* CdNi$_{4}$Yb [F-43m, cubic]: hybrid DFT (HSE06) calculated VBM–CBM gap 0.0 eV
* ZnAu$_{2}$SiTe$_{4}$ [I-4, tetragonal]: PET-OMat-S (machine-learned potential) bulk modulus 45 GPa
* KIO$_{3}$ [P6$_{3}$, hexagonal]: DFT (r2SCAN) ρ 2.943 g/cm³, mean nearest-neighbour (NN) spacing 1.972 angstrom, unit-cell parameter a 6.409 angstrom, cell length c 6.790 angstrom, mean distance d$_{avg}$ of the 6 nearest atoms from the K site 2.699 angstrom; vs expt.: KIO3 (triclinic, P1): density = 3.89 g/cm³
* SrSn5 [P6/mmm]: DFT (LDA) enthalpy of formation -0.3 eV atom⁻¹
* ZnNaSeH [R-3m, rhombohedral]: rev-vdW-DF2 effective mass of electrons 0.17 m_e
* Al$_{2}$Ca$_{3}$As$_{4}$ [C2/c, monoclinic], +2.4% biaxial strain in the (010) plane, other dimensions held: DFT (r2SCAN) wavenumber of the lowest-lying optical phonon at the Brillouin zone centre (negative if imaginary) 52.67 1/cm
* CuRbCl$_{2}$ [P4/nmm, tetragonal]: DFT-PBEsol mean atomic volume 24 Å³/atom
* PdSrF$_{6}$ [Fm-3m, cubic], +1% biaxial strain in the (001) plane: DFT-PBEsol (remark: without LO-TO splitting) maximum zone-center phonon frequency (no LO-TO splitting) 601 1/cm
* TaP [I4$_{1}$md, tetragonal], -0.8% biaxial strain in the (001) plane: DFT (LDA) strain energy per atom 2.737 meV/atom, average in-plane stress (tensile positive) -3.436 GPa
* Ru: MACE-MPA-0 (machine-learned potential) mean atomic volume 14 Å³/atom; vs expt.: volume = 13.55 Å³/atom (diffraction)
* In$_{4}$BP$_{5}$ [R3m, rhombohedral]: hybrid DFT (HSE06) (remark: doubtful) calculated lowest direct band-gap energy E$_{dir}$ 0.373 eV
* Ta$_{2}$Zr$_{2}$CN [P2/m, monoclinic]: DFT-PBEsol (remark: without LO-TO splitting) maximum zone-center phonon frequency (no LO-TO splitting) 647 1/cm
* K3ZnF6 [P-1, No. 2], +3% biaxial strain in the (001) plane, other dimensions held: hybrid DFT (HSE06) strain energy per atom 6.486 meV/atom, average in-plane stress (tensile positive) 1.847 GPa
* HfNb4 [C2/m]: DFT-PBEsol (remark: without LO-TO splitting) maximum zone-center phonon frequency (no LO-TO splitting) 176 1/cm
* SnCa$_{2}$Ba$_{3}$S$_{6}$ [C2, monoclinic], on the lattice of Ba3Pb2SnS6: DD-r2SCANH calculated VBM–CBM gap 3.3 eV
* Bi$_{4}$Rh$_{4}$TiHf$_{3}$ [P-43m, cubic]: DFT-PBEsol wavenumber of the lowest-lying optical phonon at the Brillouin zone centre (negative if imaginary) 70.43 1/cm, birefringence Δn (n$_{e}$ − n$_{o}$) 0.000